r²SCAN+rVV10 predicts that YZn3Ru2 in Cmmm has a density of states within about 0.2 eV of the Fermi level of 0.638 states/eV per atom. GGA-PBEsol predicts that InMoO<sub>4</sub>F in C2/m (at 3 GPa) (remark: without LO-TO splitting) has a highest zone-center phonon frequency of 984 cm⁻¹. PET-OMAD-S (machine-learned potential) gives NbTi<sub>2</sub>Mo<sub>5</sub> in I4/mmm a lowest optical phonon at the zone centre (negative if imaginary) of 163.1 cm⁻¹. r2SCAN meta-GGA gives Ag2In2SeSTe2 in C2 a volume of 29.9 Å³ per atom. r²SCAN+SOC gives Cd<sub>6</sub>HgSe<sub>3</sub>Te<sub>4</sub> in R3m (remark: doubtful: it includes the strain energy of another functional's geometry) a formation energy of -0.57 eV per atom. GGA-PBEsol predicts that CrVO4-type AlPO<sub>4</sub> (remark: without LO-TO splitting) has a highest zone-center phonon frequency of 1173 cm⁻¹. M06-SX gives CaNi2Si in R-3m a density of states within about 0.2 eV of the Fermi level of 0.345 states/eV per atom and a mean Fermi velocity of 8.507 10⁵ m/s. AK13 predicts that In<sub>5</sub>Ga<sub>2</sub>Sb<sub>7</sub> in I-4m2 (remark: doubtful: the gap is so narrow that the bands may be inverted) has a mean electron effective mass of 0.02 electron masses. MVS gives HfTeH<sub>2</sub> in Pmn2<sub>1</sub> a calculated smallest direct gap of 0.152 eV. GLLB-SC gives MgCdS<sub>2</sub> in R3m (biaxially strained by -0.75% in the (0001) plane) a calculated smallest direct gap of 3.582 eV. rVV10 predicts that In3GaSe2S2 in R3m (+1.5% uniaxial strain along [11-20]) has an energy relative to the unstrained cell of 1.113 meV/atom and a uniaxial stress, positive in tension of 0.851 GPa. GGA-PBEsol predicts that BaSr2NiS2O2 in P1 (remark: doubtful: the gap is so narrow that the bands may be inverted) has a mean electron effective mass of 2.41 electron masses. r2SCAN meta-GGA predicts that TaNi<sub>2</sub>Ge<sub>3</sub> in P4/mmm has a volume of 14.3 Å³ per atom. r2SCAN meta-GGA gives B6O in R-3m (at 2 GPa) a calculated smallest direct gap of 2.123 eV. WC gives BaZn<sub>4</sub>GeSi<sub>2</sub> in P4/mmm a calculated band gap of 0.00 eV. As measured, LaVO4 (monoclinic monazite, P21/c) has a band gap of 3.5 eV (powder). r2SCAN meta-GGA predicts that tetragonal LaVO<sub>4</sub> has a calculated band gap of 3.45 eV. GGA-PBEsol predicts that CsLaTe<sub>2</sub> in P6<sub>3</sub>/mmc has a bulk modulus of 27 GPa. In experiments on SrMoO4 (I41/a), the volume is 14.71 Å³/atom (diffraction). r2SCAN meta-GGA predicts that SrMoO<sub>4</sub> in Cmcm has a volume of 16.6 Å³ per atom. GGA-PBEsol predicts that Hg<sub>2</sub>GeSiAs<sub>4</sub> in I-4 (+2% [001] uniaxial strain) has a lowest optical phonon at the zone centre (negative if imaginary) of 25.65 cm⁻¹. rVV10 gives TeSe<sub>2</sub> in C2/m (+2% [001] uniaxial strain) an energy relative to the unstrained cell of 1.695 meV/atom and a uniaxial stress, positive in tension of 0.981 GPa. SCAN gives AuPd<sub>5</sub>As in P4/mmm a volume of 15.7 Å³ per atom. r²SCAN+D3(BJ) predicts that PdGeSe<sub>4</sub> in P2/m has a lattice constant a of 6.258 Å, a lattice constant b of 3.626 Å, a lattice constant c of 6.271 Å, a density of 6.105 g/cm³, a mean distance to the nearest neighbour of 2.506 Å and a β of the conventional cell of 108.9 °. Measurements on unstrained ZnS (β, F-43m) find a band gap of 3.6 eV (0 K). HSEsol predicts that ZnS in P3m1 (biaxially strained by +2% in the (11-20) plane) has a calculated smallest direct gap of 3.016 eV. r2SCAN meta-GGA predicts that In3Al4As7 in R3m has a lattice constant a of 4.141 Å, a lattice constant c of 71.16 Å, a density of 4.604 g/cm³ and a mean distance to the nearest neighbour of 2.491 Å.